HSE06+D3 run on rhombohedral S in R-3, under 1.5 GPa (remark: without LO-TO splitting) finished: highest zone-center phonon frequency = 497 cm⁻¹ [measured: S (R-3) at ambient pressure: highest zone-centre phonon 471 cm⁻¹ (183 K, Raman)]